DFT results

YNbSe<sub>2</sub>Te<sub>2</sub> (P-6m2, no. 187) (under 2 GPa pressure) was studied in r2SCAN+D3(BJ), where its unit-cell edge length a equals 3.855 Å, its c lattice constant equals 12.18 Å, its calculated density equals 6.303 g/cm^3, its ⟨d<sub>NN</sub>⟩ equals 2.801 Å, its minimum first-shell distance around Te equals 2.817 Å and its longest Te–neighbour distance in the first coordination sphere equals 2.817 Å.
Within DFT (LDA), GaAlNP (P3m1, no. 156) (uniaxial [11-20] strain of +2.4%) is found to have an E<sub>strain</sub> of 3.496 meV/atom and a uniaxial stress σ (positive in tension) of 3.077 GPa.
Within DFT-r2SCAN, tetragonal perovskite BaTiO<sub>3</sub> (-0.75% (100) biaxial strain) is found to have a calculated direct band gap of 2.565 eV. When unstrained BaTiO3 (tetragonal, P4mm) is measured, the smallest direct gap is 3.13 eV (single crystal, 298 K, from k^2 extrapolation, optical absorption edge).
Within PBE+D3, demicheleite-(I) (BiSI) (Pnma) (-1.5% uniaxial strain along [010]) is found to have a calculated direct band gap of 1.728 eV. As measured, unstrained BiSI (Pnma) has a smallest direct gap of 1.63 eV (room-temperature photoluminescence peak).